First-principles data

| Compound | Symmetry | System | Functional | Remark | Atomic volume [Å3/atom] | experiment |
|---|---|---|---|---|---|---|
| tetragonal Os5Sn2Si | I4/mmm | - | DFT (PBEsol) | - | 15.3 | - |
| tetragonal YbSrTi2O6 | I-42m | at 4 GPa | DFT (PBEsol) | - | 11.0 | - |
| tetragonal CS2 | P4_2/mnm | +0.75% biaxial strain in the (001) plane | r²SCAN+rVV10 | - | 26.3 | - |
| tetragonal Ta3Nb4Fe | P4/mmm | spins alternating (110) planes | DFT (PBEsol) | doubtful: differences from other cells or methods may come from unequal k-meshes, smearings or other settings | 16.6 | - |
| monoclinic AuBiO2 | C2/m | - | SevenNet-l3i5 (machine-learned potential) | - | 18.8 | - |
| monoclinic Cd5ZnS3Te3 | Cm | - | Stillinger-Weber (force field) | - | 28.2 | - |
| triclinic Ag2Zn2AlGaSe6 | P1 | -3% uniaxial strain along [010] | DFT (PBEsol) | - | 23.4 | - |
| rocksalt CdS | - | +3.6% biaxial strain in the (111) plane | SCAN+rVV10 | - | 20.8 | unstrained CdS (F-43m): volume = 24.81 Å³/atom (diffraction) |
| orthorhombic La4GeSi3 | Pmm2 | -1.5% biaxial strain in the (001) plane | DFT (PBEsol) | - | 24.5 | - |
| tetragonal Fe5BPb2 | I4/mcm | - | PET-OMat-S (machine-learned potential) | - | 14.9 | - |
| orthorhombic Ni2CoAl5 | Imm2 | - | hybrid DFT (HSE06) | - | 12.6 | - |
| Y2Zn17 | R-3m | -1.2% biaxial strain in the (0001) plane | DFT (PBEsol) | - | 14.8 | unstrained Y2Zn17 (R-3m): volume = 16.07 Å³/atom (diffraction) |
| cubic KYHfTiO6 | F-43m | at 2 GPa | hybrid DFT (HSE06) | - | 12.4 | - |
| WCu8 | I4/mmm | - | DFT (PBEsol) | - | 12.0 | - |
| tetragonal RbHg4Bi3 | P4/mmm | - | SevenNet-l3i5 (machine-learned potential) | - | 34.7 | - |
| orthorhombic Ba3PbO4 | Cmmm | - | DFT (PBEsol) | - | 19.8 | - |
| orthorhombic MgHf3Ir2NiIn2 | Amm2 | - | HSE12s | - | 17.9 | - |
| trigonal TiZr3S4Se4 | P3m1 | -1% uniaxial strain along [1-100] | r²SCAN+D3(BJ) | - | 23.1 | - |
| tetragonal HfTi5Sn4 | P4/m | +0.75% biaxial strain in the (001) plane | DFT (PBEsol) | - | 19.4 | - |
| monoclinic RuNi2Cu3 | Pm | +2% biaxial strain in the (010) plane | MACE-MPA-0 (machine-learned potential) | - | 12.3 | - |
| monoclinic Na2LaScTe4 | P2/m | - | DFT (PBEsol) | - | 30.9 | - |
| trigonal MgCdBe2S4 | P3m1 | - | SevenNet-l3i5+D3(BJ) (machine-learned potential) | - | 18.4 | - |
| rhombohedral Ta3WC3 | R3m | - | DFT (r2SCAN) | - | 12.1 | - |
| rhombohedral Ga2Al5Bi7 | R3m | - | DFT (PBEsol) | - | 32.0 | - |
| monoclinic Ti5Pt3Ni2Ge5 | C2 | at 10 GPa | PET-OMat-S+D3(BJ) (machine-learned potential) | - | 15.4 | - |
| orthorhombic NaSbO3 | Cmcm | - | MACE-MPA-0+D3(BJ) (machine-learned potential) | - | 11.5 | NaSbO3 (R-3): volume = 12.92 Å³/atom (diffraction) |
| tetragonal AlGeTaO6 | P4_2nm | - | DFT (PBEsol) | - | 10.0 | - |
| cubic TiMnCo4 | F-43m | -1.5% biaxial strain in the (001) plane | DFT (PBEsol) | - | 11.4 | - |
| monoclinic Sr2AgTl | P2_1/m | - | WC | doubtful: it relaxed to a cell whose proportions differ from the given one's by over 8% | 32.2 | - |
| W2Mo2SSe7 | P3m1 | +1% biaxial strain in the (0001) plane | r²SCAN+rVV10 | - | 20.7 | - |
| rhombohedral Fe2CoPd3Ni2 | R3m | - | PET-OMat-S (machine-learned potential) | - | 13.0 | - |
| monoclinic HfTaTi2O8 | C2/m | - | PET-OMat-S (machine-learned potential) | - | 11.6 | - |